Simulation summary

spinel V<sub>3</sub>O<sub>4</sub> / HSE / calculated band-gap energy 0.0 eV
RbCaHfNbO<sub>6</sub> (No. 216) / GGA-PBEsol / volumetric mass density 6.161 g/cm^3 / average distance from each atom to its closest neighbor 2.167 Å / lattice parameter a 8.100 Å / average distance from the Rb site to its 12 nearest neighbors 2.864 Å
MgCdInGa3O8 (R3m) / SevenNet-l3i5 (machine-learned potential) / C<sub>44</sub> 48.56 GPa
Z phase (NbCrN), ε<sub>biax</sub> = -1% in the (001) plane / rev-vdW-DF2 / DOS within ~0.2 eV of E<sub>F</sub> 0.378 states/eV per atom / E<sub>strain</sub> 5.121 meV/atom / average in-plane stress (σ<sub>xx</sub> + σ<sub>yy</sub>)/2 (tensile > 0) -7.486 GPa
sodium niobate (NaNbO<sub>3</sub>) (No. 62) / HSE06@PBE / calculated direct gap E<sub>g</sub>,dir 4.136 eV; vs experimental value: NaNbO3 (Pbcm): smallest direct gap 4.45 eV (295 K, spectroscopic ellipsometry)
LaNi<sub>2</sub>Si<sub>3</sub> (No. 191), ε<sub>biax</sub> = +2.4% in the (0001) plane / GGA-PBE / DOS within ~0.2 eV of E<sub>F</sub> 0.477 states/eV per atom
Na3Sb (Pmm2), at 4 GPa / LAK (remark: doubtful) / DOS within ~0.2 eV of E<sub>F</sub> 0.190 states/eV per atom / Fermi-surface average of v<sub>F</sub> 7.853 10⁵ m/s
Cs2LiSbBr6 (Amm2), +2.25% shear strain between [001] and [100] / GGA-PBE / E<sub>strain</sub> 0.256 meV/atom / stress in shear 0.106 GPa
LiCo6B4 (P-6m2) / rSCAN (remark: doubtful: it includes the strain energy of another functional's geometry) / formation enthalpy -0.1 eV atom⁻¹
anti-K2NiF4-type Ca<sub>4</sub>Sb<sub>2</sub>O, constrained to the Ca<sub>4</sub>Bi<sub>2</sub>O lattice / r2SCAN+rVV10 / calculated band-gap energy 1.3 eV
RbBSe<sub>3</sub> (No. 14), ε<sub>biax</sub> = +1.6% in the (100) plane / r²SCAN / electron band mass 1.04 m_e
SnHgSeTe (No. 25), -2% axial strain in the [001] direction / GGA-PBEsol / DOS within ~0.2 eV of E<sub>F</sub> 0.225 states/eV per atom / Fermi-surface average of v<sub>F</sub> 7.066 10⁵ m/s / E<sub>strain</sub> 1.082 meV/atom / axial stress under uniaxial loading (tensile positive) -0.704 GPa
ordered Ba<sub>0.75</sub>Sr<sub>0.25</sub>Si<sub>2</sub> (No. 65) / PBEsol+D3 / DOS within ~0.4 eV of E<sub>F</sub> 0.501 states/eV per atom
monoclinic potassium hexachlorostannate / GGA-PBE (remark: doubtful: it includes the strain energy of another functional's geometry) / energy per atom referenced to the P4/mnc structure -6.51 meV/atom
ordered Ta<sub>0.25</sub>Nb<sub>0.75</sub>S<sub>2</sub> (No. 10) / GGA-PBE (remark: doubtful: it includes the strain energy of another functional's geometry) / formation enthalpy -1.0 eV atom⁻¹
SrCaRu<sub>2</sub>O<sub>6</sub> (No. 121), ε<sub>biax</sub> = +3% in the (001) plane / DFT-LDA (remark: doubtful) / net magnetic moment μ 0.0 Bohr magnetons per atom
CrNbTe<sub>4</sub>, 2D sheet, biaxial strain ε<sub>∥</sub> = +4% / GGA-PBE (remark: doubtful) / E<sub>strain</sub> 20.02 meV/atom
CaMgRb2F6 (Fm-3m) / PET-OMat-S (machine-learned potential) / V/N 16 Å^3/atom
Ga<sub>3</sub>PAsSb (No. 156) / PET-MAD-S 1.6 (machine-learned potential) / arithmetic mean of the Voigt and Reuss shear moduli 38.50 GPa / modulus of elasticity (Hill average) 95.62 GPa / C<sub>11</sub> 116.0 GPa / C<sub>12</sub> 35.34 GPa / C<sub>13</sub> 29.82 GPa / C<sub>33</sub> 134.0 GPa
Hf2ZrSnSe8 (R3m) / r²SCAN / DOS within ~0.4 eV of E<sub>F</sub> 0.290 states/eV per atom
Nd3CoB5P2 (Cmcm) / GGA-PBE / V/N 14 Å^3/atom
HfZrS<sub>2</sub>Se<sub>2</sub>, 2D sheet, biaxial strain ε<sub>∥</sub> = -2% / GGA-PBEsol / calculated direct gap E<sub>g</sub>,dir 0.396 eV
InAlPAs (R3m) / PET-OMAD-S (machine-learned potential) / V/N 24 Å^3/atom
Sr<sub>3</sub>Co<sub>8</sub>C<sub>6</sub> (No. 69) / GGA-PBE / lattice parameter a 5.074 Å / unit-cell parameter b 9.516 Å / lattice constant c 15.80 Å